Ir$_2$AgGa in P4/mmm, no. 123 was studied in r²SCAN, where its computed band gap equals 0.00 eV.
Cs$_{10}$Mo$_6$N$_{15}$ in R-3c, no. 167 was studied in HSE06, where its computed band gap equals 0.00 eV.
Within HSE06, BiS$_2$ in C2/m, no. 12 is found to have a computed band gap of 1.69 eV. Experimentally, it has an optical gap of 1.1 eV (at an unstated temperature, by UV-Vis-NIR spectroscopy).
quartz-type GaAsO$_4$ was studied in HSE06, where its computed band gap equals 5.41 eV.